{"compound": "SiO2", "space_group": "C2", "method": "PET-OMat-S (machine-learned potential)", "mean atomic volume [Å³ per atom]": 18, "experiment": "SiO2 (P3221): volume = 12.56 Å³/atom (diffraction)"}
{"compound": "orthorhombic PtSi", "space_group": "Pnma", "system": "-1% uniaxial strain along [100]", "method": "DFT-PBEsol", "mean atomic volume [Å³ per atom]": 15, "experiment": "unstrained PtSi (Pnma): volume = 14.95 Å³/atom (diffraction)"}
{"compound": "TeSeMoO9", "space_group": "Amm2", "method": "DFT-PBE", "mean atomic volume [Å³ per atom]": 13}
{"compound": "Co7Cu3", "space_group": "Amm2", "system": "uniaxial strain ε = -2% along [010]", "method": "MEAM (force field)", "mean atomic volume [Å³ per atom]": 11}
{"compound": "ordered TiS1.25Se0.75", "space_group": "P3m1", "system": "P3m1 configuration, 10% heteroatomic pairs", "method": "PBE+D3(BJ)", "mean atomic volume [Å³ per atom]": 19}
{"compound": "CuAu-ordered GaP0.5As0.5", "space_group": "P-4m2", "system": "under biaxial strain of -0.8% in the (001) plane", "method": "PBE+D3", "mean atomic volume [Å³ per atom]": 22}
{"compound": "ordered PbHf0.5Zr0.5O3", "space_group": "P4mm", "system": "under biaxial strain of -1.6% in the (110) plane", "method": "SevenNet-l3i5+D3(BJ) (machine-learned potential)", "mean atomic volume [Å³ per atom]": 14}
{"compound": "Ag", "method": "DFT-PBE", "mean atomic volume [Å³ per atom]": 18, "experiment": "volume = 16.87 Å³/atom (diffraction)"}
{"compound": "In7PAs6", "space_group": "R3", "system": "under biaxial strain of +1.5% in the (11-20) plane", "method": "PET-OMat-S (machine-learned potential)", "mean atomic volume [Å³ per atom]": 30}
{"compound": "MoSSe", "space_group": "P-3m1", "method": "MACE-MPA-0+D3(BJ) (machine-learned potential)", "mean atomic volume [Å³ per atom]": 19}
{"compound": "Cu3Au-type MnPt3", "system": "ferromagnetically ordered", "method": "DFT-PBEsol", "mean atomic volume [Å³ per atom]": 15, "experiment": "MnPt3 (Pm-3m): volume = 14.83 Å³/atom (diffraction)"}
{"compound": "zinc-blende GaSb", "space_group": "F-43m", "system": "+0.8% biaxial strain in the (110) plane", "method": "DFT (LDA)", "mean atomic volume [Å³ per atom]": 28}
{"compound": "rock-salt CoO", "method": "RPBE", "remark": "not the ground state", "mean atomic volume [Å³ per atom]": 10, "experiment": "volume = 9.65 Å³/atom (diffraction)"}
{"compound": "NaNiSe2", "space_group": "C2/c", "system": "under biaxial strain of +2% in the (001) plane", "method": "PET-OMat-S (machine-learned potential)", "remark": "doubtful: it relaxed to a cell whose proportions differ from the given one's by over 8%", "mean atomic volume [Å³ per atom]": 22}
{"compound": "B2 MgY", "space_group": "Pm-3m", "method": "WC", "mean atomic volume [Å³ per atom]": 26, "experiment": "volume = 27.37 Å³/atom (diffraction)"}
{"compound": "6H-SiC", "space_group": "P63mc", "system": "relaxed from P63mc", "method": "Tersoff (force field)", "mean atomic volume [Å³ per atom]": 10, "experiment": "volume = 10.36 Å³/atom (6-layer polytype, diffraction)"}
{"compound": "InBP2", "space_group": "R3m", "method": "PET-OMat-S (machine-learned potential)", "mean atomic volume [Å³ per atom]": 18}
{"compound": "InGaAlP3", "space_group": "P3m1", "method": "PET-OMat-S (machine-learned potential)", "mean atomic volume [Å³ per atom]": 23}
{"compound": "AlB2-type ScB2", "space_group": "P6/mmm", "method": "DFT (r2SCAN)", "mean atomic volume [Å³ per atom]": 10, "experiment": "volume = 10.08 Å³/atom (diffraction)"}
{"compound": "SiZrO4", "space_group": "Cmmm", "method": "rigid-ion Morse (force field)", "remark": "doubtful: it relaxed to a cell whose proportions differ from the given one's by over 8%", "mean atomic volume [Å³ per atom]": 11, "experiment": "SiZrO4 (I41/amd): volume = 10.94 Å³/atom (diffraction)"}
{"compound": "AuAlSe2", "space_group": "Pmn21", "system": "uniaxial strain ε = -2.4% along [100]", "method": "PET-OMat-S+D3(BJ) (machine-learned potential)", "mean atomic volume [Å³ per atom]": 23}
{"compound": "InGaAl2O6", "space_group": "R3", "system": "-2.4% biaxial strain in the (0001) plane", "method": "PBE+D3(BJ)", "mean atomic volume [Å³ per atom]": 10}
{"compound": "SnWO5", "space_group": "I4mm", "method": "DFT-PBE", "mean atomic volume [Å³ per atom]": 19}
{"compound": "Ag7CuNi4Sn4", "space_group": "Pm", "system": "under biaxial strain of -1% in the (010) plane", "method": "DFT-PBE", "mean atomic volume [Å³ per atom]": 17}
{"compound": "InTe", "space_group": "Fm-3m", "system": "at 1 GPa", "method": "PBE+SOC", "mean atomic volume [Å³ per atom]": 31, "experiment": "InTe (Fm-3m) at ambient pressure: volume = 29.22 Å³/atom (diffraction)"}
{"compound": "ordered Cd0.5Zn0.5S", "space_group": "P3m1", "system": "uniaxial strain ε = +1% along [11-20]", "method": "DFT-PBE", "mean atomic volume [Å³ per atom]": 23}
{"compound": "Ta5MoN6", "space_group": "P-6m2", "system": "under biaxial strain of -1.2% in the (0001) plane", "method": "vdW-DF-C09", "mean atomic volume [Å³ per atom]": 10}
{"compound": "ZrW2MoN4", "space_group": "P3m1", "method": "DFT (r2SCAN)", "mean atomic volume [Å³ per atom]": 11}
{"compound": "MgSiSb2", "space_group": "Pna21", "method": "DFT-PBEsol", "mean atomic volume [Å³ per atom]": 30}
{"compound": "Ni2PCl", "space_group": "P-4m2", "system": "under biaxial strain of +3% in the (001) plane", "method": "DFT-PBE", "mean atomic volume [Å³ per atom]": 17}
{"compound": "Na3PS4", "space_group": "P-421c", "system": "pressure: 1.5 GPa", "method": "DFT (LDA)", "mean atomic volume [Å³ per atom]": 19, "experiment": "Na3PS4 (P-421c) at ambient pressure: volume = 21.44 Å³/atom (300 K, diffraction)"}
{"compound": "BaCdSn2", "space_group": "Amm2", "method": "PET-MAD-S 1.6 (machine-learned potential)", "mean atomic volume [Å³ per atom]": 34}